We ran vdW-DF2 on orthorhombic Ta$_{2}$O$_{5}$ in Cmmm (under 6 GPa pressure) and found that its volume per atom is 14.2 A^3/atom. As measured, Ta2O5 (Pmmm) at ambient pressure has a volume of 12.73 Å³/atom (diffraction).

When rhombohedral In$_{4}$GaPAs$_{4}$ in R3m (+1.5% (0001) biaxial strain) is calculated with PET-OMat-S (machine-learned potential), the E$_{strain}$ is 4.259 meV per atom and the ⟨σ$_{∥}$⟩ (tension positive) is 1.580 GPa.

When tetragonal Mg$_{2}$YPd$_{2}$ in I4/mmm is calculated with SevenNet-0 (machine-learned potential), the volume per atom is 20.7 A^3/atom.

We ran MACE-MPA-0 (machine-learned potential) on orthorhombic CaPd$_{3}$Au$_{2}$ in Cmmm and found that its volume per atom is 19.6 A^3/atom.

We ran WC on trigonal Mg$_{2}$HgZnS$_{4}$ in P3m1 and found that its volume per atom is 22.4 A^3/atom.

When YTiNbIr2 in I-4m2 is calculated with GGA-PBEsol, the DOS within ~0.2 eV of E$_{F}$ is 0.668 states/eV per atom, the isotropic shear modulus μ (Hill approximation) is 50.73 GPa, the VRH-averaged elastic modulus E is 138.4 GPa, the elastic modulus C$_{11}$ is 239.9 GPa, the elastic modulus C$_{12}$ is 123.1 GPa and the elastic modulus C$_{13}$ is 138.8 GPa.

When Nb4InAlC2 in P-6m2 is calculated with MACE-MPA-0 (machine-learned potential), the isotropic shear modulus μ (Hill approximation) is 84.29 GPa, the VRH-averaged elastic modulus E is 214.2 GPa, the elastic modulus C$_{11}$ is 266.4 GPa, the elastic modulus C$_{12}$ is 103.5 GPa, the elastic modulus C$_{13}$ is 98.56 GPa and the elastic modulus C$_{33}$ is 266.3 GPa.

We ran r²SCAN on tetragonal YTi$_{2}$N$_{3}$ in I4/mmm (under 1.5 GPa pressure) and found that its lowest optical phonon frequency at Γ (imaginary shown as negative) is 193.0 1/cm.

When rhombohedral SnS$_{2}$ in R-3m is calculated with r2SCAN+rVV10, the calculated direct band gap is 1.984 eV. When SnS2 (P-3m1) is measured, the smallest direct gap is 2.88 eV (optical measurement).

We ran HSE on tetragonal Y$_{4}$ZnGa$_{3}$ in P4/mmm (remark: doubtful: it includes the strain energy of another functional's geometry) and found that its heat of formation is -0.62 eV/atom.

When trigonal Hf$_{2}$SnS$_{2}$Se$_{4}$ in P3m1 ((0001) biaxial strain, ε$_{∥}$ = +3%, ε$_{⊥}$ = 0) is calculated with HISS, the calculated direct band gap is 2.415 eV.

We ran r2SCAN+rVV10 on trigonal Cd$_{3}$Sn$_{3}$S$_{2}$Se$_{4}$ in P-3m1 (in the Pb$_{3}$Sn$_{3}$S$_{2}$Se$_{4}$ lattice) (remark: doubtful: the gap is so narrow that the bands may be crossed or inverted) and found that its calculated energy band gap is 0.08 eV.

We ran SCAN+rVV10 on tetragonal Cs$_{2}$MgI$_{2}$Cl$_{2}$ in I4/mmm (-1.5% [100] uniaxial strain) and found that its calculated direct band gap is 4.032 eV.

When GaNbO4 in P2/c is calculated with r²SCAN (remark: doubtful), the hole eff. mass (directional harmonic avg.) is 2.134 m0.

We ran GGA-PBEsol on orthorhombic Ga$_{2}$TaSbO$_{8}$ in Cmmm and found that its bulk elastic modulus is 204 GPa.

When Au5Cu in P-62m (on the lattice of Au5Ag) is calculated with r²SCAN, the bulk resistivity at room temperature is 6.5 μΩ-cm.